Computed values

GaZr [P-6m2], using the HfZr cell parameters
functional: PET-MAD-S 1.6 (machine-learned potential)
lowest optical phonon frequency at Γ (imaginary shown as negative): 82.06 cm⁻¹

Zn3SSeTe [P3m1]
functional: GGA-PBEsol
lattice parameter a: 4.024 Å
cell length c: 9.866 Å
density: 5.218 g cm⁻³
average nearest-neighbor distance: 2.408 Å

InGe2SbS5, freestanding sheet
functional: GLLB-SC
conduction-band effective mass: 0.24 m_0

LiBeAs [P4/nmm]
functional: PBE0@PBE
calculated band gap: 2.25 eV

L12 Pt3Sn [Pm-3m], at 6 GPa
functional: GGA-PBEsol
calculated band gap: 0.00 eV

ordered Mg0.5Zn0.5O [P3m1]
functional: rigid-ion Morse (force field)
volume per atom: 9.3 A^3/atom

silicon diselenide [C2], +1% equibiaxial strain in (001)
functional: GGA-PBEsol
lattice parameter a: 8.788 Å
unit-cell parameter b: 10.18 Å
cell length c: 8.486 Å
density: 3.307 g cm⁻³
average nearest-neighbor distance: 2.297 Å
min. Si–1NN distance: 2.275 Å
experiment: unstrained SiSe2 (Ibam): density = 3.65 g/cm³

Rh2AgCu3 [Pm]
functional: MACE-MPA-0 (machine-learned potential)
isotropic shear modulus μ (Hill approximation): 55.32 GPa
modulus of elasticity (Hill average): 147.6 GPa
Hill-averaged Poisson ratio: 0.334
polycrystalline longitudinal elastic wave velocity vl: 4.690 km/s
transverse sound velocity vt of the polycrystalline aggregate: 2.343 km/s
elastic-constant Debye temperature TD: 325.9 K

magnesium germanium nitride [R3m], +1.5% equibiaxial strain in (0001)
functional: revPBE+D3(BJ)
calculated band gap: 0.19 eV
experiment: MgGeN2 (Pna21): band gap = 4.28 eV (film, optical transmittance)

Mg2YPO6 [Cc], on the lattice of Mg2YVO6
functional: r2SCAN+rVV10
conduction-band effective mass: 0.45 m_0

CaMn2B2O7 [R32]
functional: PBE+U
net magnetization: 0.67 μ_B/atom

Hf3P4 [I-43d]
functional: r²SCAN
density: 9.187 g cm⁻³
average nearest-neighbor distance: 2.657 Å
lattice parameter a: 7.812 Å
⟨d⟩ from the P site to its 9 NNs: 2.787 Å

ordered MgS0.5Se0.5 [P3m1]
functional: PW91
volume per atom: 24.9 A^3/atom

ZrTa2WC4 [Cmmm], +3% equibiaxial strain in (010)
functional: WC
calculated band gap: 0.00 eV

barium zirconium sulfide [P6_3/mmc]
functional: GGA-PBE
volume per atom: 25.9 A^3/atom

ordered Sc0.5In0.5N [P4/mmm]
functional: GGA-PBEsol
remark: without LO-TO splitting
top zone-centre optical mode: 507 cm⁻¹

stishovite (silicon dioxide), +3.6% shear deformation between [001] and [100]
functional: BKS (force field)
E_strained − E_unstrained: 8.491 meV/atom
stress in shear: 9.885 GPa

Fe3MnPtNi [P3m1]
functional: MACE-MPA-0 (machine-learned potential)
volume per atom: 12.6 A^3/atom

ZnPtSe2 [P-3m1]
functional: SevenNet-0 (machine-learned potential)
elastic constant C11: 111.1 GPa
elastic constant C12: 105.4 GPa
elastic constant C13: 69.18 GPa
elastic constant C33: 133.5 GPa
elastic constant C44: 2.51 GPa
highest phonon frequency at q = 0 for the cell used in the calculation: 198.7 cm⁻¹

SbGaNP [Pm], -0.75% uniaxial strain along [001]
functional: GGA-PBEsol
volume per atom: 18.5 A^3/atom

titanium(IV) sulfide [I-42d], at 0.5 GPa
functional: GFN1-xTB (tight binding)
remark: doubtful: it relaxed to a cell whose proportions differ from the given one's by over 8%
directionally averaged hole effective mass (harmonic mean): 2.568 m_0

Cu2Co2AsSb [P4mm]
functional: PET-OMat-S (machine-learned potential)
lowest optical phonon frequency at Γ (imaginary shown as negative): 99.12 cm⁻¹

LiHV2O6 [R3], using the LiHNb2O6 cell parameters
functional: GGA-PBE
average nearest-neighbor distance: 1.683 Å
mean first-shell distance at the V site: 1.882 Å

MgInAlO4 [R3m]
functional: PBE+D4
conduction-band effective mass: 0.31 m_0